First-principles data

We ran DFT-PBEsol on Pd_Pt in PtRu in P4/mmm, tetragonal (biaxial ε_∥ = -1.6% on (001), 6.25% Pd) and found that its N(E) within ~0.4 eV of E_F is 1.299 states/eV per atom.

When Vac_Sb[0] in K2SbNbO6 in Pmm2, orthorhombic (supercell size: 40 atoms) is calculated with hybrid DFT (HSE06), the theoretical max. energy gap near E_F is 1.105 eV, the theoretical electronic gap between occupied and empty levels is 0.101 eV, the cell spin magnetic moment is 5 μB and the maximum atom-resolved spin moment is 0.774 μB.

When Nb substituting for Sn in SnPtS2Se2 in P3m1 (1 in 4) is calculated with r²SCAN+D3(BJ) (remark: doubtful: the moment doesn't fit the electron count, so bands are partly filled on this k-mesh), the cell spin magnetic moment is 0.555 μB and the maximum atom-resolved spin moment is 0.283 μB.

Experimentally, NiLaBN (P4/nmm) has a volume of 13.29 Å³/atom (diffraction). We ran PET-OMat-S (machine-learned potential) on NiLaBN in P4/nmm, tetragonal and found that its cell volume per atom is 13.1 Å^3/atom.

We ran PET-MAD-S 1.6 (machine-learned potential) on AlCaAs in P3m1, trigonal and found that its lowest zone-center optical phonon frequency (negative if imaginary) is 163.1 cm^-1.

We ran DFT-PBEsol on Si3Ge2C3 in Fmm2, orthorhombic and found that its unit cell dimension a is 6.675 angstrom, its unit cell dimension b is 6.758 angstrom, its length of lattice vector c is 9.385 angstrom, its density is 4.166 g/cm^3, its average nearest-neighbor distance is 1.988 angstrom and its closest atom–atom distance is 1.906 angstrom.

When the (11-20) facet of AlInCdO4 in R3m, rhombohedral (5.0 Å thin film) is calculated with DFT-PBE, the IP is 5.59 eV.

When Si_In in a sheet of indium monoselenide (1 out of 18) is calculated with hybrid DFT (HSE06), the theoretical max. energy gap near E_F is 1.711 eV, the theoretical electronic gap between occupied and empty levels is 0.000 eV and the maximum atom-resolved spin moment is 0.039 μB.

When Vac_Si[0] (site 2 of 5) in SnSi5Ge6 in Pm, monoclinic (vs. pure elements, 24 atoms/cell) is calculated with DFT (r2SCAN) (remark: doubtful), the E_f is 2.58 eV.

When a freestanding sheet of ordered Sn0.75Ge0.25Te0.5S0.5Se is calculated with DFT-PBE (remark: doubtful: it includes the strain energy of another functional's geometry), the mixing enthalpy ΔH_mix with respect to Sn3GeS4Se4 and Sn3GeTe4Se4 in the same 2D structure is 2.744 meV/atom.

We ran DFT-PBE on Cu2CeSiGe in I4mm, tetragonal and found that its E_f is -0.53 eV/atom.

We ran rSCAN on Si3GeCSn in Cm, monoclinic (remark: doubtful: it includes the strain energy of another functional's geometry) and found that its E_f is 0.39 eV/atom.

We ran HSE06@PBE on a freestanding sheet of Bi2SSeTe in R3m, rhombohedral (2-layer stack) and found that its theoretical band-gap energy is 0.81 eV.

We ran rev-vdW-DF2 on Ag_Pb in ZnPbS2 in P6_3mc, hexagonal (1 out of 8) and found that its energy of substitution is 1.52 eV.

When a freestanding sheet of 3R-tungsten disulfide in R3m, rhombohedral (number of layers: 1) is calculated with optB88-vdW, the CBM depth below vacuum is 4.10 eV.

When a neutral Ge interstitial in LaAl2Ge2 in P-3m1 (under -1.5% of biaxial strain in the (0001) plane, 45-atom cell, from the pure elements) is calculated with DFT-PBEsol (remark: doubtful), the E_f is 1.29 eV.

We ran PET-OMat-S (machine-learned potential) on CuLiS in P4_2/mmc, tetragonal and found that its cell volume per atom is 14.4 Å^3/atom.

We ran WC on a freestanding sheet of Pb3Si2C3 in P3m1, trigonal (number of layers: 1) (remark: doubtful) and found that its work function φ is 4.03 eV.

When the (100) facet of GaIn2As2Sb in Imm2, orthorhombic (6.5 Å thin film) is calculated with DFT (r2SCAN), the average nearest-neighbor distance is 2.554 angstrom, the distance between the top and bottom atomic planes of the slab is 4.889 angstrom and the closest atom–atom distance is 2.419 angstrom.

When the (10-10) facet of PtIr in R-3m, rhombohedral (6.3 Å thin film) is calculated with DFT (LDA), the average nearest-neighbor distance is 2.611 angstrom, the distance between the top and bottom atomic planes of the slab is 5.093 angstrom and the closest atom–atom distance is 2.567 angstrom.

When the (001) facet of ferric titanate in Cmcm, orthorhombic (5.1 Å thin film) is calculated with DFT-PBE (remark: not the ground state), the maximum atom-resolved spin moment is 2.669 μB.

We ran DFT (r2SCAN) on the (100) facet of MoTiN in I-4m2, tetragonal (6.4 Å thin film) and found that its work function φ is 3.88 eV.

We ran MACE-MPA-0 (machine-learned potential) on BiNbLi2O6 in R-3, rhombohedral and found that its E_f is -1.97 eV/atom.

We ran r²SCAN+rVV10 on a freestanding sheet of GeBiSbTe4 in R3m, rhombohedral (2-layer stack) (remark: doubtful) and found that its IP is 4.86 eV.